## strontium diazenide (SrN2) [#139]
DFT-LDA results
remark: without LO-TO splitting
maximum zone-center phonon frequency (no LO-TO splitting): 1542 cm-1

## SnMoS4 [P-6m2], +4.5% uniaxial strain along [0001], other dimensions held
DFT-LDA results
remark: without LO-TO splitting
maximum zone-center phonon frequency (no LO-TO splitting): 431 cm-1

## Al3GaP2As2 [#42]
PET-OMAD-S (machine-learned potential) results
remark: without LO-TO splitting
maximum zone-center phonon frequency (no LO-TO splitting): 412 cm-1

## MoSeTe [#164], ε_biax = -3.6% in the (0001) plane, all other strains zero
PBE+D3(BJ) results
remark: without LO-TO splitting
maximum zone-center phonon frequency (no LO-TO splitting): 332 cm-1

## Hg3S2Se [#44]
DFT (PBEsol) results
remark: without LO-TO splitting
maximum zone-center phonon frequency (no LO-TO splitting): 272 cm-1

## TaNbSi2 [#71]
PET-OMat-S (machine-learned potential) results
remark: without LO-TO splitting
maximum zone-center phonon frequency (no LO-TO splitting): 378 cm-1

## zirconium disulfide (ZrS2), freestanding sheet, fixed SnS2 cell
DFT-LDA results
remark: without LO-TO splitting
maximum zone-center phonon frequency (no LO-TO splitting): 343 cm-1

## Al4P3As [I-42m], +0.5% biaxial strain in the (001) plane
DFT (PBEsol) results
remark: without LO-TO splitting
maximum zone-center phonon frequency (no LO-TO splitting): 426 cm-1

## CdZn3S3Se [#160]
Stillinger-Weber (force field) results
remark: without LO-TO splitting
maximum zone-center phonon frequency (no LO-TO splitting): 449 cm-1

## TaGa3 [I4/mmm], +2% biaxial strain in the (001) plane
DFT (PBE) results
remark: without LO-TO splitting
maximum zone-center phonon frequency (no LO-TO splitting): 189 cm-1

## tetradymite-type Sb2SeTe2 [R-3m]
MACE-MPA-0+D3(BJ) (machine-learned potential) results
remark: without LO-TO splitting
maximum zone-center phonon frequency (no LO-TO splitting): 180 cm-1
observed: highest zone-centre phonon 168 cm⁻¹ (rhombohedral tetradymite-type, 300 K, polarised micro-Raman)

## Be3ZnO4 [#38], +0.75% uniaxial strain parallel to [010]
DFT (PBE) results
remark: without LO-TO splitting
maximum zone-center phonon frequency (no LO-TO splitting): 881 cm-1

## SrAl2SnO6 [I-42m]
MACE-MPA-0+D3(BJ) (machine-learned potential) results
remark: without LO-TO splitting
maximum zone-center phonon frequency (no LO-TO splitting): 732 cm-1

## Si5Ge3 [P-43m]
DFT (r2SCAN) results
remark: without LO-TO splitting
maximum zone-center phonon frequency (no LO-TO splitting): 473 cm-1

## B1 silicon carbide, +1% equibiaxial strain in (001)
non-SCC DFTB (tight binding) results
remark: without LO-TO splitting
maximum zone-center phonon frequency (no LO-TO splitting): 866 cm-1
observed: unstrained SiC (3C (zinc blende), F-43m): highest zone-centre phonon 797.5 cm⁻¹ (292 K, FTIR reflectance)

## Cd2PI [#160], ε_biax = +1.5% in the (0001) plane, all other strains zero
DFT (PBEsol) results
remark: without LO-TO splitting
maximum zone-center phonon frequency (no LO-TO splitting): 301 cm-1

## PbHfO2F2 [R3m]
SevenNet-l3i5 (machine-learned potential) results
remark: without LO-TO splitting
maximum zone-center phonon frequency (no LO-TO splitting): 614 cm-1

## ZrNF [F-43m]
PET-MAD-S 1.6+D3(BJ) (machine-learned potential) results
remark: without LO-TO splitting
maximum zone-center phonon frequency (no LO-TO splitting): 544 cm-1

## Na2LiBi3S6 [#10]
PET-MAD-S 1.6 (machine-learned potential) results
remark: without LO-TO splitting
maximum zone-center phonon frequency (no LO-TO splitting): 315 cm-1

## Sn3C2Ge [P3m1]
PET-OMAD-S (machine-learned potential) results
remark: without LO-TO splitting
maximum zone-center phonon frequency (no LO-TO splitting): 624 cm-1

## YGaN2 [R-3m]
PW91 results
remark: without LO-TO splitting
maximum zone-center phonon frequency (no LO-TO splitting): 572 cm-1

## α-quartz silica [#152], +2.25% equibiaxial strain in (0001)
PET-OMAD-S (machine-learned potential) results
remark: without LO-TO splitting
maximum zone-center phonon frequency (no LO-TO splitting): 1128 cm-1
observed: unstrained SiO2 (P3221): highest zone-centre phonon 1157 cm⁻¹ (1.5 K, infrared reflectivity fit)

## CoZn [#187], +2.25% equibiaxial strain in (0001)
DFT (PBEsol) results
remark: without LO-TO splitting
maximum zone-center phonon frequency (no LO-TO splitting): 286 cm-1

## GaBPAs [#156]
DFT (PBEsol) results
remark: without LO-TO splitting
maximum zone-center phonon frequency (no LO-TO splitting): 639 cm-1